Calculations on berlinite AlO₄P with HSE06 hybrid DFT yield a calculated smallest direct gap of 7.459 eV.

With PBE0@PBE, we obtain for trirutile MgO₆Sb₂ a calculated smallest direct gap of 3.475 eV. In the lab, MgO6Sb2 (P42/mnm) shows a band gap of 4.05 eV (powder, UV-vis diffuse reflectance).

With GGA-PBEsol, we obtain for monoclinic Al₂In₂P₃Sb [Pm] a ΔH_f of -0.2 eV atom⁻¹.

Calculations on tetragonal sodium yttrium zinc phosphide (NaYZn₆P₅) [I4mm] with GGA-PBE yield a calculated E_gap of 0.0 eV.

Calculations on hexagonal tungsten phosphide (WP) [P6₃/mmc] (under an applied pressure of 10 GPa) with AM05 yield a V/N of 14 Å³/atom. As measured, WP (Pnma) at ambient pressure has a volume of 14.39 Å³/atom (diffraction).

Calculations on an atomically thin sheet of magnesium cadmium chloride (MgCdCl₄) with GGA-PBEsol yield an electron affinity (EA) of 3.6 eV.

Calculations on tetragonal CaGeLi₂O₄ [I-42m] (ε_biax = -0.5% in the (001) plane) with GGA-PBEsol yield a calculated E_gap of 4.3 eV.

With GGA-PBE, we obtain for W2NbC3 [P-3m1] a ΔH_f of -0.1 eV atom⁻¹.